Simulation summary

BEEF-vdW run on tetragonal thorium oxytelluride (No. 129) (remark: it relaxed far from the starting structure) finished: volume = 24.6 Å³ per atom [observed: volume 21.47 Å³/atom (diffraction)]
optB86b-vdW run on double perovskite cesium sodium iron chloride (No. 225) (remark: without LO-TO splitting) finished: top optical phonon = 283 cm⁻¹ [observed: highest zone-centre phonon 299.7 cm⁻¹ (single crystal, 110 K, polarised Raman scattering)]
revPBE+D3 run on vanadium aluminum carbide MAX phase (No. 194) finished: longitudinal speed of sound = 8.77 km/s, transverse speed of sound = 5.40 km/s, Debye temperature = 787 K [observed: longitudinal speed of sound 7.989 km/s (polycrystal, ultrasonic speeds of sound), transverse speed of sound 4.913 km/s (211 MAX phase), Debye temperature 696 K (211 MAX phase, from elastic constants)]
r²SCAN+rVV10, corrected for spin-orbit coupling run on hexagonal Lu₅Sn₃ (No. 193) finished: energy of formation = -0.78 eV per atom